Computed values

SevenNet-0 (machine-learned potential) gives Sc₃InGaN₅ [I4mm] a V/N of 11.5 A^3/atom.

LDA gives Sb [I4₁/amd] a V/N of 27.8 A^3/atom. Experiment gives Sb (R-3m) a volume of 30.20 Å³/atom (diffraction).

r²SCAN+rVV10 gives GeScSb₃S₇ [P3m1] a V/N of 22.9 A^3/atom.

PET-OMat-S (machine-learned potential) gives HfVS₄ [Pc] a V/N of 18.2 A^3/atom.

MS2 gives AlSb [F-43m] a V/N of 29.3 A^3/atom. In experiments on AlSb (F-43m), the volume is 28.86 Å³/atom (diffraction).

r²SCAN+rVV10 gives SnGe₂Sb₂Te₆ [R3m] a V/N of 30.7 A^3/atom.

vdW-DF-cx gives NiAg₂Cu₄ [I4mm] a V/N of 12.9 A^3/atom.

PET-MAD-S 1.6 (machine-learned potential) predicts that HfGeZr₂S₈ [C222] has a V/N of 23.4 A^3/atom.

PET-OMat-S (machine-learned potential) gives Sn₂Zn₂S₃Se [P3m1] a V/N of 28.1 A^3/atom.

rigid-ion Morse (force field) gives ordered Zr₀.₅Ti₀.₅O₂ [P-4m2] (pressure: 10 GPa) a V/N of 10.4 A^3/atom.

PET-OMat-S (machine-learned potential) gives CrPtTe4 [P-3m1] a V/N of 26.2 A^3/atom.

PBE predicts that Ta₃Ti₂WN₆ [P3] ((0001) in-plane biaxial strain of +2.4%) has a V/N of 11.5 A^3/atom.